Calculated properties

[MACE-MPA-0 (machine-learned potential)] Ge6 Ni6 V1 (space group No. 191): bulk modulus = 149 GPa
[r2SCAN] Ag3 Nb1 Se3 Te1 (space group No. 160): onset of strong absorption (10 per μm) = 2.146 eV, reflectance at 589 nm = 30.85 %, refractive index at 589 nm = 3.453, extinction coefficient at 589 nm = 0.378, refractive index at 193 nm = 1.786, extinction coefficient at 193 nm = 1.171
[EV93] In3Na2TiO6 (space group C2/m): net magnetic moment = 0.08 μB/atom
[r2SCAN] FeTi2Ga2 (space group P4/mbm), +1.5% biaxial strain in the (001) plane: net magnetic moment = 0.25 μB/atom
[PBEsol] ZrV2C2 (space group Immm): bulk modulus = 205 GPa
[r2SCAN] Fe3 Ir1 Si4 (space group No. 146): formation energy = -0.36 eV/atom
[rev-vdW-DF2] C1 Ge3 Sn4 (space group No. 156), strained +5.4% in shear between [0001] and [11̄00]: calculated band gap = 0.00 eV
[r2SCAN] Bi1 Ca2 Mg1 Sb1 (space group No. 36): shear modulus (Hill average) = 22.40 GPa, Young's modulus (Hill average) = 55.13 GPa, Poisson's ratio (Hill average) = 0.230, longitudinal speed of sound in a polycrystal = 3.686 km/s, transverse speed of sound in a polycrystal = 2.182 km/s
[GW (G0W0 from r2SCAN)] Ge2 I6 Sr1 (space group No. 12), +1% (001) biaxial strain: calculated band gap = 3.36 eV
[HSE06+BSE] Ca1 O5 Sn2 (space group No. 15): refractive index at 589 nm with excitons = 1.999
[r2SCAN0] TaNb2PO10 (space group Cm), at 8 GPa: calculated smallest direct gap = 4.968 eV
[PBEsol] Ge1 Ir1 (space group No. 216): formation energy = 0.28 eV/atom; vs experiment: Ge1 Ir1 (Pnma): formation enthalpy -66.2 kJ/mol (by direct synthesis calorimetry)